First-principles data

Ga4PAs2Sb (space group P3m1, no. 156); GFN1-xTB (tight binding); bulk modulus: 59 GPa
RuO2 (space group P42/mnm); SevenNet-0 (machine-learned potential) (remark: without LO-TO splitting); highest phonon wavenumber at q = 0 (without LO–TO splitting): 627 cm⁻¹; vs lab value: highest zone-centre phonon = 716 cm⁻¹ (rutile, single crystal, B2g, highest of Raman-active modes only, Raman scattering)
Mg3SeTe2 (space group Imm2, no. 44), +2.25% biaxial strain in the (010) plane; HSE06@PBE; theoretical lowest direct bandgap: 2.891 eV
rhombohedral TaBiBa2O6, +2% uniaxial strain along [1-100], other dimensions held; vdW-DF2 (remark: doubtful: the cells may differ in a second way, such as a distortion that only some of them made, so their differences needn't come from the stated change); theoretical lowest direct bandgap: 2.628 eV; vs lab value: TaBiBa2O6 (R-3): band gap = 3.2 eV (film, 40 nm, optical absorption)
K5Fe2VO6 (space group I-42d); r2SCAN; magnetic moment per atom: 0.43 μ_B/atom
ScGe2SbTe5 (space group P3m1); HSE06; theoretical electronic band gap: 0.65 eV
TaNb2C3 (space group P-6m2); SevenNet-l3i5 (machine-learned potential); ΔHf: -0.43 eV atom⁻¹
Ag2CuSn intermetallic (space group Pmm2, no. 25); PBE; volume: 17.9 Å³ per atom
NaRhGe3 (space group I4mm); PET-OMat-S (machine-learned potential); volume: 19.9 Å³ per atom
Ni3Cu7Sn3 intermetallic (space group P6_3, no. 173); PBE; cell parameter a: 7.249 Å; lattice parameter c: 7.915 Å
Cr2O3 (space group R-3c), +3.6% shear strain between [11-20] and [1-100]; LDA; magnetic moment per atom: 0.00 μ_B/atom
PbFCl (space group F-43m, no. 216); PBE; volume: 24.1 Å³ per atom; vs lab value: PbFCl (P4/nmm): volume = 20.32 Å³/atom (diffraction)
Pb2SnSeTe2 (space group P-3m1, no. 164), +1.2% uniaxial strain along [11-20]; PBEsol; volume: 31.1 Å³ per atom
platinum tin phosphide PtSn3P2 (space group P1, no. 1), -1.6% biaxial strain in the (001) plane; PBEsol; longest Sn–X distance (X = first-shell neighbor): 2.809 Å; strain perpendicular to the (001) plane: 1.631 %
Ge2HfNbO6 (space group I4mm, no. 107), at 6 GPa; PET-MAD-S 1.6 (machine-learned potential); volume: 13.0 Å³ per atom
indium scandium fluoride InScF6 (space group P-3m1, no. 164), on the lattice of YScF6; PBEsol; theoretical lowest direct bandgap: 3.489 eV
GeSi3C4 (space group P3m1, no. 156), -0.75% uniaxial strain along [0001]; PBEsol; me*: 0.35 m₀
Mn4Mg2S5Se (space group P3m1, no. 156); MACE-MPA-0 (machine-learned potential) (remark: without LO-TO splitting); highest phonon wavenumber at q = 0 (without LO–TO splitting): 332 cm⁻¹
Co3Ag3Sn2 intermetallic (space group R-3m, no. 166); PET-OMat-S (machine-learned potential); volume: 16.3 Å³ per atom
LuNi2B2C (space group I4/mmm), -1.5% biaxial strain in the (001) plane; PBEsol; cell parameter a: 3.380 Å; lattice parameter c: 10.60 Å; volumetric mass density: 8.946 g/cm³; average nearest-neighbour interatomic distance: 1.827 Å; smallest first-neighbour distance of nickel: 2.049 Å; longest Ni–X distance (X = first-shell neighbor): 2.049 Å; vs lab value: unstrained LuNi2B2C (I4/mmm): a = 3.472 Å (298 K)
cubic BaTiO3 (space group Pm-3m); GW (G₀W₀@PBE); theoretical electronic band gap: 2.92 eV; vs lab value: band gap = 3.41 eV (thermal gap from high-temperature equilibrium conductivity (above 600 C), conductivity minimum vs PO2)
hafnium platinum selenide HfPtSe4 (space group P2/m, no. 10), +1.5% biaxial strain in the (100) plane; rev-vdW-DF2; E(ε) − E(0): 3.781 meV atom⁻¹; mean in-plane stress (negative in compression): 1.675 GPa
FeNiB2 (space group Amm2), -1% uniaxial strain along [010]; PBEsol; cell parameter a: 3.006 Å; cell length b: 2.823 Å; lattice parameter c: 7.271 Å; volumetric mass density: 7.327 g/cm³; average nearest-neighbour interatomic distance: 1.955 Å; smallest first-neighbour distance of nickel: 2.067 Å
Hf2NiCu (space group Amm2), +1% biaxial strain in the (001) plane, other dimensions held; PBEsol (remark: doubtful); mean in-plane stress (negative in compression): 3.283 GPa